First-principles data

According to r2SCAN+SOC, Co2RhAl (P4/mmm) has a calculated band gap of 0.00 eV.
According to GGA-PBEsol, LaZrCo₂ intermetallic (P4/mmm, tetragonal) has a ΔHf of -0.11 eV per atom.
At the PET-OMat-S (machine-learned potential) level, NbMoAl intermetallic (Imma, orthorhombic) shows a lowest q = 0 optical phonon frequency ν_opt (minus sign if imaginary) of 97.28 cm^-1.
At the GGA-PBEsol level, Zr3TiN4O2 (Amm2) (remark: doubtful: it relaxed to a cell whose proportions differ from the given one's by over 8%) shows a mean atomic volume of 16.6 Å3/atom.
According to EAM (force field), hcp elemental silver (P6₃/mmc, hexagonal) (-2% (112̄0) biaxial strain) has a lowest q = 0 optical phonon frequency ν_opt (minus sign if imaginary) of 79.94 cm^-1.
In experiments on TiN (Fm-3m), the volume is 9.49 Å³/atom (diffraction). According to AM05, rocksalt titanium mononitride (Fm3̄m, cubic) has a mean atomic volume of 9.3 Å3/atom.
According to r2SCAN+rVV10, VFe₄Pd intermetallic (F4̄3m, cubic) (remark: doubtful) has a DOS near EF (about ±0.2 eV) of 0.589 states/eV per atom, a spin polarization around the Fermi energy of -54.85 % and a largest single-site spin moment (m_max) of 2.736 Bohr magnetons.
At the GGA-PBEsol level, AlGa4Sb2As3 (Cm) shows a mean atomic volume of 24.9 Å3/atom.
According to rev-vdW-DF2, AgBrCl (P21/m) has a DOS near EF (about ±0.2 eV) of 0.715 states/eV per atom.
According to PET-OMat-S (machine-learned potential), Al₂InNP₂ (P3m1, trigonal) has a C44 of 37.39 GPa, a Hill-averaged Poisson ratio of 0.276, an empirical-model Hv of 7.018 GPa, an aggregate compressional wave velocity VP of 6.508 km s⁻¹, a transverse elastic wave velocity in the polycrystal of 3.618 km s⁻¹ and a Debye temperature from elastic constants of 448.9 K.
At the HSE level, Cd₂OS (P3m1, trigonal) (at 1.5 GPa) shows a calculated band gap of 0.57 eV.
Measurements on MgYCo4 (F-43m) find an ordered moment of 1 μB (for Co, spontaneous magnetization per Co atom). According to HSE, MgYCo4 (F-43m) has a DOS near EF (about ±0.2 eV) of 0.383 states/eV per atom, a spin polarization around the Fermi energy of 14.07 % and a largest single-site spin moment (m_max) of 1.910 Bohr magnetons.
According to SevenNet-l3i5 (machine-learned potential), CoPt₂Ni₂ intermetallic (I4mm, tetragonal) has a bulk modulus of 217 GPa.
According to MACE-MPA-0 (machine-learned potential), chromium gold selenide (CrAuSe₄) (P2/m, monoclinic) has a Voigt–Reuss–Hill shear modulus of 22.53 GPa, an E_Hill of 57.06 GPa, a Hill-averaged Poisson ratio of 0.266, an aggregate compressional wave velocity VP of 3.268 km s⁻¹, a transverse elastic wave velocity in the polycrystal of 1.845 km s⁻¹ and a Debye temperature from elastic constants of 212.9 K.
According to HSE, Br₄Fr₂ISb (I4mm, tetragonal) has a calculated direct band gap of 3.452 eV, a harmonic average of the effective mass of holes over crystal directions of 3.333 m_0, a Voigt–Reuss–Hill shear modulus of 4.13 GPa, an E_Hill of 10.44 GPa, a C11 of 12.31 GPa and a C12 of 3.99 GPa.
At the GGA-PBEsol level, lanthanum silver fluoride (LaAg₅F₈) (I4̄m2, tetragonal) shows a C33 of 143.0 GPa, a C44 of 6.96 GPa, a Hill-averaged Poisson ratio of 0.436, an aggregate compressional wave velocity VP of 3.619 km s⁻¹, a transverse elastic wave velocity in the polycrystal of 1.223 km s⁻¹ and a Debye temperature from elastic constants of 167.9 K.